When Zn4SSe2Te (space group Pmm2) is calculated with PET-OMAD-S (machine-learned potential), the energy of formation is -0.62 eV/atom.

When Mg2ScCu (space group P4mm) is calculated with PET-OMat-S (machine-learned potential), the elastic constant C44 is 43.41 GPa, the Poisson's ratio (Hill average) is 0.276, the longitudinal speed of sound in a polycrystal is 5.137 km/s, the transverse speed of sound in a polycrystal is 2.857 km/s and the elastic Debye temperature is 350.2 K.

When trigonal InAl₂NP₂ (space group P3m1) (at p = 8 GPa) is calculated with WC, the calculated smallest direct gap is 0.147 eV.

When orthorhombic Cs₂AgTaSe₄ (space group Fddd) (uniaxial strain ε = +2% along [010]) is calculated with DFT (PBEsol), the longest distance from Ag to its first shell of neighbours is 2.614 Å and the mean transverse strain is -0.495 %.

We ran MS-PBEl on trigonal Fe₂Co₃Ge (space group P3̄m1) (uniaxial strain ε = -2% along [0001]) and found that its net moment is 1.78 μB/atom.

When tetragonal ZrAl₂Si (space group I4/mmm) is calculated with MS1, the volume is 16.8 Å³/atom.

We ran HSE06 hybrid DFT on cubic TiCu₂Ga (space group Fm3̄m) (remark: doubtful: it includes the strain energy of another functional's geometry) and found that its energy of formation is -0.25 eV/atom.

In experiments on SnO2 (P42/mnm), the volume is 11.91 Å³/atom (diffraction). When rutile SnO₂ (space group P4₂/mnm) is calculated with DFT (PBEsol), the volume is 12.2 Å³/atom.

We ran r2SCAN meta-GGA on monoclinic In₄Al₃P₆Bi (space group Cm) (remark: doubtful) and found that its mean electronic relative permittivity is 9.726 and its long-wavelength refractive index (mean over directions) is 3.119.

We ran DSH+SOC on cubic LaInF₆ (space group Fm3̄m) and found that its calculated smallest direct gap is 12.82 eV.

We ran PET-OMAD-S (machine-learned potential) on tetragonal Ta₂Ru (space group I4/mmm) and found that its shear modulus (Hill average) is 70.89 GPa, its Young's modulus (Hill average) is 192.9 GPa, its elastic constant C11 is 296.4 GPa, its elastic constant C12 is 224.8 GPa, its elastic constant C13 is 183.5 GPa and its elastic constant C33 is 300.7 GPa.

When Ba2Cu3S5 (space group Cmmm) (+2% biaxial strain in the (001) plane) is calculated with HISS (remark: doubtful: it relaxed to a cell whose proportions differ from the given one's by over 8%), the calculated band gap is 0.00 eV.

We ran r2SCAN meta-GGA on monoclinic VCo (space group P2/m) and found that its density is 7.980 g/cm³, its mean distance to the nearest neighbour is 2.406 Å, its lattice constant a is 4.229 Å, its lattice constant b is 2.650 Å, its lattice constant c is 6.149 Å and its β of the conventional cell is 95.54 °.

We ran r2SCAN meta-GGA on rhombohedral In₂Te₃ (space group R3̄c) (using the Sc₂Te₃ cell parameters) and found that its mean distance to the nearest neighbour is 2.855 Å and its mean distance from the In site to its 6 nearest neighbours is 2.926 Å.

We ran DFT (PBEsol) on monoclinic ordered Cd₀.₂₅Zn₀.₇₅WO₄ (space group P2) (biaxially strained by +2% in the (100) plane) and found that its lowest optical phonon at the zone centre (negative if imaginary) is 59.63 cm⁻¹, its mean electronic relative permittivity is 5.233 and its long-wavelength refractive index (mean over directions) is 2.288.

When tetragonal CsNaS (space group P4₂/mmc) is calculated with PET-OMAD-S (machine-learned potential), the energy of formation is -0.88 eV/atom.

When tetragonal Ti₃Cu (space group I4/mmm) is calculated with PET-MAD-S 1.6 (machine-learned potential) (remark: without LO-TO splitting), the top optical phonon is 282 cm-1.

We ran r2SCAN meta-GGA on LiZrIrNi (space group F-43m) and found that its density of states within about 0.2 eV of the Fermi level is 0.322 states/eV per atom and its mean Fermi velocity is 3.424 10⁵ m/s.

We ran DD-RSH-CAM on rhombohedral CsIrSe₂ (space group R3̄m) (using the CsIrS₂ cell parameters) and found that its calculated smallest direct gap is 2.303 eV.

We ran PET-MAD-S 1.6 (machine-learned potential) on Ir5ZnAl4 (space group P4/mmm) and found that its bulk modulus is 212 GPa.

When orthorhombic B₅N₃PAs (space group Imm2) (biaxially strained by +3% in the (100) plane) is calculated with mBEEF, the volume is 8.7 Å³/atom.

When monoclinic ordered InBr₀.₇₅Cl₀.₂₅ (space group Cm) is calculated with SevenNet-l3i5 (machine-learned potential), the volume is 33.9 Å³/atom.

In the lab, CsAsF4 (P21) shows a volume of 21.10 Å³/atom (diffraction). We ran DFT-LDA on CsAsF4 (space group C2) and found that its volume is 18.9 Å³/atom.

We ran optB88-vdW on β-Sn (space group I4₁/amd) and found that its density of states within about 0.2 eV of the Fermi level is 0.510 states/eV per atom and its mean Fermi velocity is 12.04 10⁵ m/s.